We ran r2SCAN+rVV10 on Pb2TlBrCl6 (space group P2_1/m, No. 11) and found that its ΔE_f is -1.17 eV atom⁻¹.
We ran DFT (PBE) on the (001) surface of BaIr2Sn2 (space group I4/mmm) and found that its surface energy is 0.61 J/m^2.
We ran r2SCAN meta-GGA on fluorite-type strontium bromide and found that its ΔE_f is -2.41 eV atom⁻¹. In the lab, SrBr2 (P4/n) shows a formation enthalpy of -715.9 kJ/mol (298 K).
When zinc-doped InAs with a dopant concentration of 10^20 cm⁻³, grown at 900 °C and anion share 1 is calculated with VASP (PBEsol with hybrid band edges), the log10 of the hole concentration in cm⁻³ is 19.64, the log₁₀ of the solute saturation concentration in cm⁻³ is 20.21 and the chemical-potential supersaturation is -0.0432 eV.
When Tl2ZrS3 (space group P21/m) is calculated with r2SCAN+rVV10, the volume is 25.3 Å^3/atom. As measured, Tl2ZrS3 (P21/m) has a volume of 25.30 Å³/atom (293 K, diffraction).
When ilmenite-type magnesium metastannate is calculated with r2SCAN+rVV10, the calculated density is 5.67 g/cm3, the energy relative to the most stable decomposition products is 5 meV atom⁻¹ and the energy of cohesion is 5.14 eV atom⁻¹.
We ran r2SCAN meta-GGA on ZrMg3 (space group I-43m, No. 217) and found that its volume is 22.7 Å^3/atom.
When Ba3O4I2 (space group C2/c, No. 15) is calculated with HSE06 hybrid DFT, the calculated band gap E_g is 4.65 eV.